Formula; Symmetry; Case; Theory; Result; experiment
CaYAlO4 (calcium yttrium aluminate); Cmcm; (100) surface; r2SCAN; surface energy 1.4 J/m2; -
Sn3Ti5; P6_3/mcm; -; LDA; volume 18 Å³/atom; volume = 19.13 Å³/atom (diffraction)
Gd2PdAl3; P21/m; (101) surface; r2SCAN; work function 3.2 eV; -
In3ScN4 (010); Cm; -; r2SCAN; surface energy 1.6 J/m2; -